1. trigonal Ta2ZrS2Se4 (No. 156): TM (remark: doubtful: it includes the strain energy of another functional's geometry) formation energy -1.05 eV/atom
2. Ba3As2S8 (P-3m1): DFT-r2SCAN calculated band gap 1.58 eV
3. NbPtS2Se2 (Pm): r2SCAN+D3(BJ) density of states within about 0.2 eV of the Fermi level 0.504 states/eV per atom
4. tetragonal BiSn2Ag12Sb (No. 139): DFT-PBEsol formation energy 0.00 eV/atom
5. orthorhombic B4N3Sb (No. 38): DFT-PBEsol formation energy -0.16 eV/atom
6. tetragonal NiCaO2 (No. 123): DFT-PBEsol volume 11.1 Å³/atom
7. Fe4PtPd3 (P4/mmm): MS1 magnetic moment 1.74 μB/atom
8. Mg3Y4Ga (P4/mmm), +4.5% biaxial strain in the (001) plane, other dimensions held: DFT-r2SCAN mean distance to the nearest neighbour 3.314 Å, shortest distance from Mg to its first shell of neighbours 3.354 Å, longest distance from Mg to its first shell of neighbours 3.896 Å
9. triclinic BiPbAsS5 (No. 2): DFT-r2SCAN formation energy -0.35 eV/atom
10. cubic GaVF3 (No. 221), +1% equibiaxial strain in (001): DFT-PBEsol volume 13.7 Å³/atom
11. orthorhombic SnCaN2 (No. 59): DFT-r2SCAN electron effective mass 0.22 m_e
12. CuAl2-type In2Ag, -0.75% strain applied along the [001] axis: PET-MAD-S 1.6 (machine-learned potential) volume 22.5 Å³/atom [lab value: unstrained In2Ag (I4/mcm): volume = 22.17 Å³/atom (diffraction)]
13. tetragonal Ta2B (No. 140), +3% equibiaxial strain in (001): PET-OMAD-S (machine-learned potential) volume 13.9 Å³/atom [lab value: unstrained Ta2B (I4/mcm): volume = 13.56 Å³/atom (diffraction)]
14. Cr3B4 (Immm), -1.6% uniaxial strain along [001]: DFT-r2SCAN lattice constant a 2.913 Å, lattice constant b 2.937 Å, lattice constant c 12.77 Å, density 6.055 g/cm³, mean distance to the nearest neighbour 1.907 Å, shortest distance from Cr to its first shell of neighbours 2.109 Å [lab value: Cr3B4 (Immm): a = 2.949, b = 2.992 Å (powder, X-ray diffraction, on the paper's own axes); unstrained Cr3B4 (orthorhombic, Immm): density = 5.76 g/cm³]
15. CoAgBi6 (R-3): DFT-PBEsol lowest optical phonon at the zone centre (negative if imaginary) 29.64 cm⁻¹
16. orthorhombic RhSrBaH5 (No. 44), +1.2% strain applied along the [100] axis: DFT-HSE06 volume 15.1 Å³/atom
17. monoclinic ordered AuScTe0.25Se1.75 (No. 6): DFT-PBEsol volume 25.6 Å³/atom
18. orthorhombic AlAsO4 (No. 20), -2% equibiaxial strain in (001): DFT-PBEsol electron effective mass 0.54 m_e
19. orthorhombic Sc2S2Te (No. 71), +1.5% equibiaxial strain in (001): GW (G0W0 from r2SCAN) calculated band gap 2.22 eV
20. FeZn3O4 (Amm2), spins up-up-down: DFT-HSE06 magnetic moment 0.17 μB/atom
21. triclinic ordered CuIn0.5Al0.5STe0.5Se0.5 (No. 1): TPSSh calculated smallest direct gap 1.346 eV
22. Pb2Hg3SSe4 (R3m): HSE12s (remark: doubtful: the cells may differ in a second way, such as a distortion that only some of them made, so their differences needn't come from the stated change) calculated smallest direct gap 1.161 eV
23. monoclinic ordered Y2Se0.5Te2.5 (No. 12): DFT-r2SCAN shortest distance from Se to its first shell of neighbours 3.057 Å, longest distance from Se to its first shell of neighbours 3.105 Å
24. monoclinic GaIn5N5As (No. 8), +2% equibiaxial strain in (001): DFT-r2SCAN density of states within about 0.4 eV of the Fermi level 0.059 states/eV per atom, energy relative to the unstrained cell 7.211 meV/atom, mean in-plane stress, positive in tension 3.508 GPa